DFT results

[r2SCAN+rVV10] alpha-SnO (remark: without LO-TO splitting): highest zone-center phonon = 479 cm⁻¹
[r2SCAN] InScN2 (space group R-3m, No. 166): lowest optical phonon at the zone centre (negative if imaginary) = 137.8 cm⁻¹, mean electronic relative permittivity = 8.129
[PBE+U] NiKPO4 (space group Pna21, No. 33): formation energy = -2.34 eV per atom
[PBE] ZnBi2O6 (space group Pmn21): lattice constant a = 7.986 Å, lattice constant b = 5.848 Å, lattice constant c = 5.413 Å, density = 7.610 g/cm³, mean distance to the nearest neighbour = 2.107 Å, shortest distance from Bi to its first shell of neighbours = 2.111 Å
[r2SCAN+rVV10] PbGeS2 (space group Pmc21): calculated smallest direct gap = 1.490 eV
[r2SCAN] wurtzite HgTe (space group P63mc): volume = 35.6 Å³ per atom; vs experimental value: HgTe (F-43m): volume 33.50 Å³/atom (diffraction)
[PBE+U] FeK2S2O6 (space group C2/m, No. 12): formation energy = -1.92 eV per atom
[PBEsol] ScInAlN3 (space group P3m1), +1% biaxial strain in the (0001) plane, other dimensions held: mean distance to the nearest neighbour = 2.186 Å, shortest distance from N to its first shell of neighbours = 2.124 Å, longest distance from N to its first shell of neighbours = 2.323 Å
[r2SCAN] LiI (space group Fm-3m, No. 225), at 2 GPa: lattice constant a = 5.847 Å, density = 4.448 g/cm³, mean distance to the nearest neighbour = 2.923 Å, shortest distance from Li to its first shell of neighbours = 2.923 Å, longest distance from Li to its first shell of neighbours = 2.923 Å, change in volume = -7.229 %; vs experimental value: LiI (Fm-3m) at ambient pressure: a = 6.012 Å (300 K); LiI (NaCl structure, Fm-3m) at ambient pressure: density 4.061 g/cm³ (298 K, X-ray density, X-ray diffraction)
[MEAM (force field)] face-centered cubic Pd: volume = 14.7 Å³ per atom; vs experimental value: volume 14.71 Å³/atom (diffraction)
[PBEsol] wurtzite SiGe (space group P63mc), -2.4% uniaxial strain along [11-20]: volume = 20.9 Å³ per atom
[PBE] Ni3Mn3SbP2 (space group P-6, No. 174): volume = 12.7 Å³ per atom
[optB88-vdW] Hf2SeTe3 (space group P3m1) (remark: doubtful: it includes the strain energy of another functional's geometry): formation energy = -0.82 eV per atom
[Stillinger-Weber (force field)] Zn3SeTe2 (space group P63mc): lowest optical phonon at the zone centre (negative if imaginary) = 32.28 cm⁻¹
[PBE] TlInSe2 (space group I4/mcm): volume = 29.8 Å³ per atom; vs experimental value: volume 27.90 Å³/atom (diffraction)
[PBE] In3Al2As5 (space group R3m) (remark: doubtful: the gap is so narrow that the bands may be crossed or inverted): calculated smallest direct gap = 0.136 eV